Benchmark for HoCoSi2 (Cmcm)

### Volume
| source | value | notes |
|---|---|---|
| r²SCAN | 15.85 Å³/atom | calculated |
| experiment | 15.36 Å³/atom | diffraction |